Computed values

- SnZnSSe (space group R3m): MACE-MPA-0 (machine-learned potential) (remark: without LO-TO splitting) top zone-centre optical mode 271 cm^-1
- Hf2TiRuN4 (space group Pmmm): PET-OMat-S (machine-learned potential) (remark: without LO-TO splitting) top zone-centre optical mode 623 cm^-1
- rock-salt ScAs (space group Fm-3m): r2SCAN meta-GGA (remark: without LO-TO splitting) top zone-centre optical mode 232 cm^-1
- SnSe, sheet, on the lattice of GeSe: PET-OMat-S (machine-learned potential) (remark: without LO-TO splitting) top zone-centre optical mode 180 cm^-1
- ordered Cd0.5Zn0.5Se (space group R3m): vdW-DF-C09 (remark: without LO-TO splitting) top zone-centre optical mode 214 cm^-1
- B1 columbium carbide: optB86b-vdW (remark: without LO-TO splitting) top zone-centre optical mode 532 cm^-1; vs lab value: zone-centre TO phonon = 17 THz (zone-centre optical mode, TO and LO not distinguished)
- marcasite-type RuSb2 (space group Pnnm), -2% biaxial strain in the (001) plane: PET-OMat-S+D3(BJ) (machine-learned potential) (remark: without LO-TO splitting) top zone-centre optical mode 272 cm^-1
- SnBiSbSe4 (space group I-4m2): PET-OMAD-S (machine-learned potential) (remark: without LO-TO splitting) top zone-centre optical mode 137 cm^-1
- wurtzite aluminium nitride (space group P63mc), +1.5% biaxial strain in the (0001) plane: DFT (PBEsol) (remark: without LO-TO splitting) top zone-centre optical mode 701 cm^-1; vs lab value: AlN (F-43m): highest zone-centre phonon = 646 cm⁻¹ (film, infrared spectroscopic ellipsometry)
- ordered SrBr0.5I1.5 (space group P3m1): PBE+D3(BJ) (remark: without LO-TO splitting) top zone-centre optical mode 156 cm^-1
- WNi (space group P4/mmm), +1.6% biaxial strain in the (001) plane, other dimensions held: r2SCAN meta-GGA (remark: without LO-TO splitting) top zone-centre optical mode 203 cm^-1
- TaZrN2 (space group P-6): MACE-MPA-0 (machine-learned potential) (remark: without LO-TO splitting) top zone-centre optical mode 527 cm^-1
- K4PbP2 (space group R-3m): DFT (PBEsol) (remark: without LO-TO splitting) top zone-centre optical mode 225 cm^-1
- HfGe5N8 (space group I-4): PET-MAD-S 1.6 (machine-learned potential) (remark: without LO-TO splitting) top zone-centre optical mode 878 cm^-1
- VCr2Sn (space group Fm-3m): DFT-LDA (remark: doubtful; without LO-TO splitting) top zone-centre optical mode 266 cm^-1
- cubic cadmium(II) selenide (space group F-43m), at 2 GPa: DFT (PBE) (remark: without LO-TO splitting) top zone-centre optical mode 167 cm^-1; vs lab value: CdSe (zincblende, F-43m) at ambient pressure: zone-centre TO phonon = 169 cm⁻¹ (300 K)
- BaCaTi2O6 (space group Imm2): rigid-ion Morse (force field) (remark: doubtful; without LO-TO splitting) top zone-centre optical mode 847 cm^-1
- Cd2HgZnS4 (space group P3m1): DFT (PBE) (remark: without LO-TO splitting) top zone-centre optical mode 307 cm^-1
- α-elemental boron: r2SCAN meta-GGA (remark: without LO-TO splitting) top zone-centre optical mode 1193 cm^-1
- AgCu2Sb (space group F-43m), at 4 GPa: DFT (PBEsol) (remark: without LO-TO splitting) top zone-centre optical mode 143 cm^-1
- PtCu (space group P4/mmm), at 6 GPa: DFT (PBEsol) (remark: without LO-TO splitting) top zone-centre optical mode 254 cm^-1
- MgBi (space group P-6m2), +2% biaxial strain in the (0001) plane, other dimensions held: DFT (PBEsol) (remark: without LO-TO splitting) top zone-centre optical mode 185 cm^-1
- PbCd2Te3 (space group P3m1), on the lattice of HgCd2Te3: DFT (PBEsol) (remark: without LO-TO splitting) top zone-centre optical mode 174 cm^-1
- anti-CdI2-type tungsten hemicarbide: MACE-MPA-0 (machine-learned potential) (remark: without LO-TO splitting) top zone-centre optical mode 484 cm^-1